DFT results

GaAl5P4Sb2 in Cm was studied in HSE06@PBE, where its theoretical smallest direct gap equals 1.311 eV. Pd4Ag2Hg in Immm was studied in DFT-r2SCAN, where its volume equals 16.3 Å³/atom. C3Si2 in Imma was studied in AM05, where its density of states within about 0.2 eV of the Fermi level equals 0.106 states/eV per atom. MgSc2Fe in P4/mmm ((001)-plane biaxial strain: -1%) was studied in DFT (LDA), where its density of states within about 0.2 eV of the Fermi level equals 0.507 states/eV per atom, its energy relative to the unstrained cell equals 1.372 meV/atom and its mean in-plane stress, positive in tension equals -1.131 GPa. Within DFT-r2SCAN, NbSnSi6C4Ge4 in Amm2 is found to have a density of 4.685 g/cm³, a mean distance to the nearest neighbour of 2.060 Å, a lattice constant a of 6.374 Å, a lattice constant b of 7.478 Å, a lattice constant c of 10.69 Å and a mean distance from the Nb site to its 4 nearest neighbours of 2.399 Å. Within DFT-PBEsol, CrHfPt6 in P4/mmm is found to have a density of states within about 0.2 eV of the Fermi level of 0.981 states/eV per atom, a spin polarisation near the Fermi level of 56.89 % and a largest spin moment on one atom of 2.754 μB. Within DFT-r2SCAN, La2Zn3Cd5 in C2 is found to have a density of 7.374 g/cm³, a mean distance to the nearest neighbour of 2.807 Å, a lattice constant a of 11.02 Å, a lattice constant b of 6.726 Å, a lattice constant c of 6.297 Å and a β of the conventional cell of 90.98 °. Mo8Cr in I4/mmm ((001)-plane biaxial strain: +2%) was studied in DFT-PBEsol, where its density of states within about 0.2 eV of the Fermi level equals 0.664 states/eV per atom and its mean in-plane stress, positive in tension equals 10.38 GPa. Sc4AuAg2Cd in R-3m was studied in DFT-r2SCAN, where its volume equals 20.2 Å³/atom. NbMo2SiN2 in P4mm was studied in PET-OMat-S (machine-learned potential), where its formation energy equals -0.23 eV/atom. europium hydride chloride in P4/nmm (uniaxial ε_[110] = +1%, ε_⊥ = 0) was studied in PBE0, where its theoretical band gap equals 2.74 eV. Hf3Mn5Zn2 in Amm2 was studied in DFT-PBEsol (remark: doubtful), where its density of states within about 0.2 eV of the Fermi level equals 1.008 states/eV per atom, its spin polarisation near the Fermi level equals 41.65 % and its largest spin moment on one atom equals 2.038 μB. Within DFT-HSE06, TiAgZn2 in Fm-3m is found to have an elastic constant C44 of 69.57 GPa, a Poisson's ratio (Hill average) of 0.328, a longitudinal speed of sound in a polycrystal of 4.649 km/s, a transverse speed of sound in a polycrystal of 2.350 km/s and an elastic Debye temperature of 314.9 K. Nb8Re in I4/mmm was studied in DFT-PBEsol (remark: without LO-TO splitting), where its highest zone-center phonon frequency equals 219 cm-1. Within DFT-r2SCAN, CoCu2Ti4 in R-3m (at the lattice parameters of CoCu2Al4) is found to have a density of states within about 0.2 eV of the Fermi level of 1.049 states/eV per atom. CrTa2CN2 in I4/mmm was studied in v2-sregTM, where its theoretical band gap equals 0.00 eV. Within GFN1-xTB (tight binding), W6TeS3 in Amm2 is found to have a density of states within about 0.2 eV of the Fermi level of 0.604 states/eV per atom. Within rVV10, C12H16Cl2CuN4O8 in P-1 (remark: without LO-TO splitting) is found to have a highest zone-center phonon frequency of 3368 cm-1. Within HSE06+D3(BJ), Zr3Pt2S7Se3 in P3m1 is found to have a theoretical band gap of 0.60 eV. Within DFT-HSE06, TcPt3O6 in Cmmm ((010)-plane biaxial strain: -3%) is found to have a density of states within about 0.2 eV of the Fermi level of 0.194 states/eV per atom, an energy relative to the unstrained cell of 28.97 meV/atom and a mean in-plane stress, positive in tension of -13.92 GPa. Within DFT-r2SCAN, Li2Nb2SeTe3 in P3m1 (4 GPa) is found to have a bulk modulus of 75 GPa. HfNb3N2 in P4mm was studied in DFT-r2SCAN, where its volume equals 13.7 Å³/atom. Within DFT-r2SCAN, Rb3KIn4As4H4 in R3m is found to have a formation energy of -0.45 eV/atom. Within DFT (LDA), cinnabar cadmium telluride is found to have a volume of 29.5 Å³/atom. As measured, CdTe (F-43m) has a volume of 34.01 Å³/atom (diffraction). Within PET-OMat-S (machine-learned potential), Ca3Ni8In in R3m is found to have a formation energy of -0.19 eV/atom. calcium thioaluminate in I422 (-1.6% axial strain in the [100] direction) was studied in DFT-HSE06 (remark: doubtful), where its hole mass (harmonic mean over directions) equals 1.023 m_e. TiRhCu2Ni2 in Imm2 was studied in DFT-PBEsol, where its volume equals 12.0 Å³/atom. TaNbZr2Se6Te2 in P3m1 (at the lattice parameters of TaNbPt2Se6Te2) was studied in rVV10, where its density of states within about 0.4 eV of the Fermi level equals 0.451 states/eV per atom. Within DFT-HSE06, LiAlPb2O6 in R3 (remark: doubtful: it includes the strain energy of another functional's geometry) is found to have a formation energy of -1.59 eV/atom. Within PBEsol+DMFT, NiTa2Cl12 in P-1 (-2.4% axial strain in the [100] direction) is found to have a largest lasting moment of a d shell in the paramagnet of 1.864 μB and a largest instantaneous moment of a d shell of 1.903 μB. Within DFT-PBEsol, Sr2HfTiO6 in P4/mmm is found to have a volume of 12.8 Å³/atom. Ga2B2As3Sb in P3m1 ((10-10)-plane biaxial strain: +2%) was studied in DFT (LDA), where its density of states within about 0.2 eV of the Fermi level equals 0.191 states/eV per atom.